Simulation summary

ScBi2FeO6 (space group R3)
functional: PBEsol0
remark: not the ground state
highest spin moment of any atom: 3.975 μB

CSi2 (space group Imm2, orthorhombic)
functional: r2SCAN
ρ: 2.926 g/cc
mean distance to the closest neighbouring atom: 1.978 Å
a-axis lattice constant: 3.209 Å
lattice parameter b: 10.08 Å
c-axis length: 4.783 Å
avg. NN distance at the C site (4 neighbors): 1.929 Å

ordered W0.5Mo0.5Se0.5TeS0.5 (space group P3m1, trigonal)
functional: GW (G0W0@PBE)
remark: doubtful
theoretical bandgap energy: 0.65 eV

Mo3Ru6Co (space group P3m1, trigonal), -2.25% biaxial strain in the (0001) plane
functional: PBEsol
lattice strain perpendicular to the (0001) planes: 1.538 %

Ru2Co5Ni (space group P4/mmm, tetragonal)
functional: PBEsol
ρ: 10.42 g/cc
mean distance to the closest neighbouring atom: 2.460 Å
a-axis lattice constant: 2.534 Å
c-axis length: 13.79 Å
avg. NN distance at the Ru site (12 neighbors): 2.535 Å

MgHgZnTe3 (space group P3m1, trigonal), -4.5% biaxial strain in the (0001) plane
functional: GW (G0W0@PBE)
theoretical bandgap energy: 0.79 eV

ordered NiGe0.25Si0.75 (space group Pm, monoclinic), +1.5% uniaxial strain along [001]
functional: LDA
d_max from Ni to its first coordination shell: 2.748 Å
strain averaged over the two transverse directions: -0.449 %

Na2Hf3Cl8 (space group R3m)
functional: r2SCAN
ρ: 4.829 g/cc
mean distance to the closest neighbouring atom: 2.606 Å
a-axis lattice constant: 7.052 Å
c-axis length: 20.72 Å
avg. NN distance at the Hf site (8 neighbors): 2.683 Å

rock-salt silver chloride, +0.8% biaxial strain in the (111) plane
functional: r2SCAN
frequency of the lowest Γ-point optical mode (negative values denote imaginary frequencies): 113.7 cm⁻¹

gamma-germanium nitride
functional: r2SCAN+D3(BJ)
remark: doubtful: it includes the strain energy of another functional's geometry
relative energy vs. the P63/m polymorph: 81.20 meV/atom

GaSb3Se2Te4 (space group Pm, monoclinic)
functional: PBE+D3(BJ)
ρ: 6.470 g/cc
mean distance to the closest neighbouring atom: 2.821 Å
a-axis lattice constant: 7.138 Å
lattice parameter b: 4.097 Å
c-axis length: 9.897 Å
angle between the a and c axes of the conventional cell: 102.0 degrees

ordered BeS0.8Te0.2 (space group I-4m2, tetragonal)
functional: PBE
E_f: -0.85 eV atom⁻¹

ordered Mg0.8Zn0.2O (space group C2/m, monoclinic)
functional: PBE
theoretical min. direct gap: 3.682 eV

lanthanum ferrite (LaFeO3) (space group R-3c, rhombohedral), started as R3c
functional: PBE+rVV10L
N(E) within ~0.2 eV of E_F: 0.537 states/eV per atom
spin polarisation near the Fermi level: -63.34 %
highest spin moment of any atom: 2.631 μB
observed: LaFeO3 (orthorhombic perovskite, Pnma): ordered moment 3.9 μB (for Fe)

LaYAl2O6 (space group P4/mmm, tetragonal)
functional: LAK
remark: doubtful: it includes the strain energy of another functional's geometry
E_f: -3.60 eV atom⁻¹

copper(I) phosphide (Cu3P) (space group P-3m1, trigonal)
functional: PBE
theoretical bandgap energy: 0.00 eV

SnSi5C6 (space group P3m1, trigonal), at 4.5 GPa
functional: PBEsol
ΔV/V: -2.115 %

A15 Zr3Hg
functional: LDA (VWN)
theoretical bandgap energy: 0.00 eV

titanium orthosilicate (TiSiO4) (space group F-43m, cubic), -0.75% biaxial strain in the (001) plane
functional: PBE
atomic volume: 20.9 Å³ per atom

Cd2HgTe3 (space group Imm2, orthorhombic)
functional: WC
modulus of rigidity (Hill average): 12.23 GPa
Hill-averaged Young's modulus: 33.68 GPa
Voigt-Reuss-Hill Poisson ratio ν_VRH: 0.377
speed of sound (longitudinal, polycrystalline): 3.063 km/s
speed of sound (shear waves, polycrystal): 1.359 km/s

ordered W0.5Mo0.5O3 (space group Pm, monoclinic), -2.4% uniaxial strain along [010]
functional: rVV10
d_max from Mo to its first coordination shell: 2.162 Å
strain averaged over the two transverse directions: 1.296 %

TiRh (space group Pm-3m), on the lattice of FeRh
functional: PBEsol
remark: without LO-TO splitting
maximum zone-center phonon frequency (no LO-TO splitting): 250 cm⁻¹

TaVN2 (space group Amm2), +1.6% biaxial strain in the (001) plane, other dimensions held
functional: PBE
total energy per atom referenced to zero strain: 12.41 meV/atom
half-trace of the in-plane stress tensor (compression negative): 12.39 GPa

CuAu-ordered Ga0.5Al0.5N, -3% uniaxial strain along [001]
functional: PET-OMat-S (machine-learned potential)
total energy per atom referenced to zero strain: 5.460 meV/atom
uniaxial stress σ (positive in tension): -4.999 GPa